Calculated properties

At the r2SCAN+rVV10 level, As2TeSe2 [P21/c] shows a D_calc of 5.23 g/cc, an energy relative to competing phases of -2 meV per atom and a cohesive energy per atom of 2.90 eV per atom.

According to r²SCAN, TiMnCo [Imma] has an E_form of -0.26 eV per atom.

According to r2SCAN+rVV10, Li10Tl2S7 [P3m1] has a D_calc of 3.38 g/cc, an energy relative to competing phases of 22 meV per atom and a cohesive energy per atom of 3.48 eV per atom.

At the G0W0 with spin-orbit coupling level, Ca2SBr2 [P-3m1] shows a computed VBM–CBM gap of 5.97 eV.

According to r2SCAN+rVV10, AlPO3 [R-3] has a magnetization M of 0.00 μB/atom.

At the r²SCAN level, NaAgO2 [P21/c] shows a D_calc of 5.23 g/cc and a cohesive energy per atom of 3.17 eV per atom.

At the PBE+D3 level, Li4SrCa5 [R-3m] shows an E_form of 0.03 eV per atom.

At the r²SCAN level, YMgPt2 [Fm-3m] shows a computed VBM–CBM gap of 0.00 eV.

At the r2SCAN linear response, Monte Carlo level, RbPd2F5 [Imma] shows a Néel point calculated by the linear-response method of 47 K.

At the r2SCAN+rVV10 level, NbI2 [F-43m] shows an average volume per atom of 29.4 Å³ per atom.

At the r2SCANh level, Ni3TeO6 [R3] shows a computed smallest direct band-gap energy Eg,dir of 3.15 eV and a D_calc of 6.46 g/cc. When Ni3TeO6 (R3) is measured, the optical gap is 2.6 eV (roughly, the onset of strong interband transitions, at 4.2 and 300 K, from optical transmittance, on a single crystal).

At the r²SCAN level, CsLi2BP2 [I4/mmm] shows a computed VBM–CBM gap of 2.08 eV.

At the HSE level, NaCaSb [P-62m] shows a computed smallest direct band-gap energy Eg,dir of 1.49 eV.

At the r²SCAN level, YbPdAs [P63/mmc] shows an average volume per atom of 20.3 Å³ per atom.

At the r²SCAN level, KMgSb [P4/nmm] shows a modulus of rigidity of 16 GPa and a Young's modulus of 40 GPa.

According to r²SCAN, YNi2Si [Pnma] has a D_calc of 6.47 g/cc, an energy relative to competing phases of 1 meV per atom, a cohesive energy per atom of 5.24 eV per atom and a DOS(EF) of 0.46 per eV per atom.